DFT results

Crystal  Symmetry  Functional  Remark  Result  measured
ZnMn4O5  I-4  PBE+U  -  net magnetic moment 0.00 μB per atom  -
CaHf$_3$Se$_6$Cl$_2$  R-3m, no. 166  DFT (r2SCAN)  -  electronic permittivity by r2SCAN 7.29  -
RbGaGe$_2$S$_6$  P1, no. 1  r2SCAN+rVV10  -  density 3.42 g/cm³; energy above competing phases -25 meV/atom; cohesive energy 3.84 eV/atom  -
BaPb$_2$BrF$_5$  P4/nmm, no. 129  DFT (r2SCAN)  -  formation energy -2.90 eV per atom  -
Li2CrO4  R3  DFT (PBE)  -  volume 16.7 Å³ per atom  Li2CrO4 (R-3): volume 12.68 Å³/atom (diffraction)
Cs3KAu4  Pm-3m  DFT (PBE)  -  density 5.22 g/cm³; energy above competing phases 30 meV/atom; cohesive energy 2.18 eV/atom  -
C$_2$I$_5$Cl$_9$  P1, no. 1  r2SCAN+D4  -  volume 33.4 Å³ per atom  -
TlSn$_2$F$_5$ (thallium tin fluoride)  P3, no. 143  DFT (r2SCAN)  -  formation energy -2.30 eV per atom  -
PrIr2O6  P-31m  DFT (PBE)  4f moments left out  largest atomic moment 0.61 μB; magnetisation 0.00 T; lead of parallel spins over the best other order -17 meV per magnetic atom  -
RbNpO$_4$ (rubidium neptunium oxide)  Amm2, no. 38  DFT (PBE)  -  net magnetic moment 0.00 μB per atom  -
RbNbO$_3$ (rubidium niobium oxide)  P4mm, no. 99  DFT (r2SCAN)  -  density 4.64 g/cm³; energy above competing phases 19 meV/atom; cohesive energy 5.85 eV/atom  -
Ho$_2$ReIrB$_4$ (holmium rhenium iridium boride)  Pmn2$_1$, no. 31  DFT (PBE)  -  shear modulus 124 GPa; Young's modulus 310 GPa  -